First-principles data

Crystal; Space group; Case; Theory; Remark; Highest phonon wavenumber at q = 0 (without LO–TO splitting) [cm⁻¹]; measured
hcp Sn; P63/mmc; at 3 GPa; BLYP; without LO-TO splitting; 96; Sn (β-Sn, I41/amd) at ambient pressure: highest zone-centre phonon 132.5 cm⁻¹ (Γ5 mode, neutron scattering)
Sn₅C₃Ge₂; R3m, #160; -; PET-OMAD-S (machine-learned potential); without LO-TO splitting; 609; -
Na₂Be₂AsSb; P6̄m2, #187; -; PBEsol; without LO-TO splitting; 618; -
MnCoC₂O₆; R3̄, #148; -; PET-OMat-S (machine-learned potential); without LO-TO splitting; 1376; -
LaYO₃; P3m1, #156; -; PBE; without LO-TO splitting; 487; -
HfWCSi; R3m, #160; -; PET-OMat-S (machine-learned potential); without LO-TO splitting; 643; -
MnCu₂Al Heusler alloy; -; -; PET-OMat-S (machine-learned potential); without LO-TO splitting; 276; -
CeB₆; Pm3̄m, #221; +0.5% uniaxial strain along [111]; PBE; without LO-TO splitting; 1298; unstrained CeB6 (Pm-3m): highest zone-centre phonon 1271 cm⁻¹ (single crystal, 300 K, Raman scattering)
zinc-blende SiGe; -; -1.2% biaxial strain in the (110) plane; Tersoff (force field); without LO-TO splitting; 460; Si0.5Ge0.5 (diamond-type random alloy, Fd-3m): highest zone-centre phonon 490 cm⁻¹ (film, 300 K, Raman scattering)
TiTa; Cmmm, #65; +3% biaxial strain in the (001) plane; SevenNet-0 (machine-learned potential); without LO-TO splitting; 145; -
CdSiSeTe₂; R3m, #160; -; LDA; without LO-TO splitting; 358; -
Sn₃SiS₈; Pmmm, #47; -; SevenNet-0 (machine-learned potential); "doubtful: it relaxed to a cell whose proportions differ from the given one's by over 8%; without LO-TO splitting"; 484; -